{"compound": "monoclinic MgZn3SSe3", "space_group": "Pm, #6", "system": "ε_biax = +1% in the (001) plane", "method": "DFT-LDA", "harmonic average of the effective mass of holes over crystal directions [m_0]": 0.301, "energy relative to the unstrained structure [meV atom⁻¹]": 0.933, "⟨σ∥⟩ (tension positive) [GPa]": 0.720}
{"compound": "trigonal TiTaAl2", "space_group": "P3m1, #156", "method": "DFT (PBE)", "D(E) averaged from about 0.4 eV below to about 0.4 eV above EF [states/eV per atom]": 0.838}
{"compound": "cubic ZrScAuGa", "space_group": "F-43m, #216", "method": "LDA (VWN)", "D(E) averaged from about 0.2 eV below to about 0.2 eV above EF [states/eV per atom]": 1.369, "mean Fermi speed [10⁵ m/s]": 1.854}
{"compound": "orthorhombic Fe4STe3", "space_group": "Pmm2, #25", "system": "+2% biaxial strain in (100), no Poisson relaxation", "method": "r2SCAN meta-GGA", "D(E) averaged from about 0.2 eV below to about 0.2 eV above EF [states/eV per atom]": 0.626, "spin polarization near the Fermi level [%]": 12.98, "maximum site-projected spin moment [Bohr magnetons]": 2.638}
{"compound": "tetragonal TiPd2Cd", "space_group": "P4/mmm, #123", "method": "MACE-MPA-0 (machine-learned potential)", "mean atomic volume [Å³ per atom]": 17.0}
{"compound": "monoclinic SnGeSi4N8", "space_group": "Pm, #6", "system": "+1.2% [100] uniaxial strain", "method": "HSE06@PBE", "calculated lowest direct band-gap energy E_dir [eV]": 4.088}
{"compound": "trigonal MgZn3O4", "space_group": "P3m1, #156", "system": "+2.4% biaxial strain in (0001), no Poisson relaxation", "method": "DFT (PBE)", "calculated energy gap [eV]": 1.08, "experiment": "MgZn3O4 (alloy, P63mc): band gap = 3.83 eV (film, optical absorption)"}
{"compound": "monoclinic MgCuZn2O4", "space_group": "Cm, #8", "method": "DFT (PBEsol)", "formation energy from the elements [eV atom⁻¹]": -1.50}
{"compound": "hexagonal CaPb2", "space_group": "P63/mmc, #194", "method": "DFT (PBEsol)", "formation energy from the elements [eV atom⁻¹]": -0.34}
{"compound": "cubic ScAuCdAl", "space_group": "F-43m, #216", "method": "r2SCAN meta-GGA", "calculated energy gap [eV]": 0.00}
{"compound": "rhombohedral Hf3Si3N8", "space_group": "R3, #146", "method": "MACE-MPA-0+D3(BJ) (machine-learned potential)", "remark": "without LO-TO splitting", "ω_max(Γ) [cm^-1]": 805}
{"compound": "monoclinic CaCoCl5", "space_group": "C2/c, #15", "method": "DFT (PBE)", "net magnetization [μB/atom]": 0.11}
{"compound": "KCl", "space_group": "Fm-3m", "system": "on the lattice of RbCl", "method": "DFT (PBE)", "mean nearest-neighbour (NN) spacing [Å]": 3.350, "mean K-site bond distance (CN = 6) [Å]": 3.350}
{"compound": "FeCo9", "space_group": "Amm2", "system": "at 6 GPa", "method": "DFT-LDA", "D(E) averaged from about 0.2 eV below to about 0.2 eV above EF [states/eV per atom]": 1.108, "spin polarization near the Fermi level [%]": -35.39, "maximum site-projected spin moment [Bohr magnetons]": 2.134}
{"compound": "tetragonal K2TaNbO6", "space_group": "P4mm, #99", "system": "+1.6% biaxial strain in (001), no Poisson relaxation", "method": "DFT (PBE)", "calculated energy gap [eV]": 1.49, "experiment": "unstrained KTa0.5Nb0.5O3 (alloy): band gap = 3.6 eV"}
{"compound": "trigonal YScGaN3", "space_group": "P3m1, #156", "system": "-3.6% biaxial strain in (0001), no Poisson relaxation", "method": "DFT (PBEsol)", "mean nearest-neighbour (NN) spacing [Å]": 2.181, "d_min(Y–first shell) [Å]": 2.296, "maximum distance from Y to its first-shell neighbors [Å]": 2.305}
{"compound": "tetragonal SnGeC14", "space_group": "P-4m2, #115", "system": "pressure: 8 GPa", "method": "PBE0@PBE", "calculated lowest direct band-gap energy E_dir [eV]": 3.538}
{"compound": "NaLaPI", "space_group": "P4/mmm", "method": "DFT (PBE)", "Voigt–Reuss–Hill shear modulus [GPa]": 23.49, "E_Hill [GPa]": 59.07, "elastic constant C11 [GPa]": 94.78, "elastic constant C12 [GPa]": 43.44, "elastic constant C13 [GPa]": 10.97}
{"compound": "FeMn7C2", "space_group": "P4/mmm", "method": "MACE-MPA-0 (machine-learned potential)", "bulk modulus K [GPa]": 139}
{"compound": "monoclinic Cs2HgI4", "space_group": "P21, #4", "method": "r2SCAN meta-GGA", "calculated lowest direct band-gap energy E_dir [eV]": 2.457}
{"compound": "zincochromite (ZnCr2O4)", "system": "alternating spin-up and spin-down (001) planes", "method": "DFT (PBEsol)", "unit cell dimension a [Å]": 8.266, "mass per unit volume [g/cm³]": 5.489, "mean nearest-neighbour (NN) spacing [Å]": 1.958, "experiment": "ZnCr2O4 (Fd-3m): density = 5.29 g/cm³ (298 K); ZnCr2O4 (cubic spinel, Fd-3m): a = 8.328 Å (300 K, synchrotron X-ray powder diffraction)"}
{"compound": "hexagonal MoHf2C3", "space_group": "P63mc, #186", "method": "DFT (PBEsol)", "D(E) averaged from about 0.4 eV below to about 0.4 eV above EF [states/eV per atom]": 0.656, "spin polarization near the Fermi level [%]": 2.83, "maximum site-projected spin moment [Bohr magnetons]": 0.150}
{"compound": "half-Heusler TbNiSb", "method": "DFT (PBEsol)", "formation energy from the elements [eV atom⁻¹]": -0.91}
{"compound": "hollandite-type KRu4O8", "system": "+1% [001] uniaxial strain", "method": "SCAN", "D(E) averaged from about 0.4 eV below to about 0.4 eV above EF [states/eV per atom]": 0.556}
{"compound": "rock salt CuBr", "method": "HSE06 hybrid DFT", "calculated lowest direct band-gap energy E_dir [eV]": 3.642, "experiment": "CuBr (zinc blende, F-43m): band gap = 3.05 eV (298 K)"}
{"compound": "YInN2", "space_group": "P-3m1", "system": "at 6 GPa", "method": "DFT (PBEsol)", "unit cell dimension a [Å]": 3.345, "c-axis lattice parameter [Å]": 16.10, "mass per unit volume [g/cm³]": 7.398, "mean nearest-neighbour (NN) spacing [Å]": 2.347, "d_min(In–first shell) [Å]": 2.331, "maximum distance from In to its first-shell neighbors [Å]": 2.333}
{"compound": "cubic BaGd", "space_group": "Pm-3m, #221", "system": "ε_biax = -1% in the (001) plane", "method": "DFT-LDA", "mean atomic volume [Å³ per atom]": 38.9}
{"compound": "orthorhombic FeCoNi2", "space_group": "Pmm2, #25", "system": "+2.4% biaxial strain in (100), no Poisson relaxation", "method": "DFT (PBEsol)", "D(E) averaged from about 0.4 eV below to about 0.4 eV above EF [states/eV per atom]": 0.871, "spin polarization near the Fermi level [%]": -53.09, "maximum site-projected spin moment [Bohr magnetons]": 2.794, "energy relative to the unstrained structure [meV atom⁻¹]": 17.02, "⟨σ∥⟩ (tension positive) [GPa]": 10.40}
{"compound": "tetragonal Pb2ZrSnO6", "space_group": "P4/mmm, #123", "system": "pressure: 16 GPa", "method": "DFT-LDA", "harmonic average of the effective mass of holes over crystal directions [m_0]": 0.426}
{"compound": "filled skutterudite CeRu4P12", "method": "DFT-LDA", "mass per unit volume [g/cm³]": 6.004, "mean nearest-neighbour (NN) spacing [Å]": 2.355, "unit cell dimension a [Å]": 7.973, "mean Ru-site bond distance (CN = 6) [Å]": 2.319, "experiment": "a = 8.038 Å (filled skutterudite)"}
{"compound": "GaAlP2", "space_group": "R3m", "method": "MACE-MPA-0+D3(BJ) (machine-learned potential)", "mean atomic volume [Å³ per atom]": 20.2}
{"compound": "orthorhombic GeZrSi2O8", "space_group": "Amm2, #38", "system": "pressure: 1.5 GPa", "method": "DFT (PBEsol)", "remark": "doubtful", "harmonic average of the effective mass of holes over crystal directions [m_0]": 4.197}